Simulation summary

Task: estimate the rSCAN result for chalcopyrite CuInS2 (space group I-42d) (remark: doubtful: the gap is so narrow that the bands may be inverted).
Answer: conduction-band effective mass 0.05 mₑ
In experiments on it, the electron mass is 0.16 m_e.

Task: estimate the GFN1-xTB (tight binding) result for ordered W₀.₅Mo₀.₅S₂ (space group R3m) (remark: doubtful: it relaxed to a cell whose proportions differ from the given one's by over 8%).
Answer: conduction-band effective mass 0.86 mₑ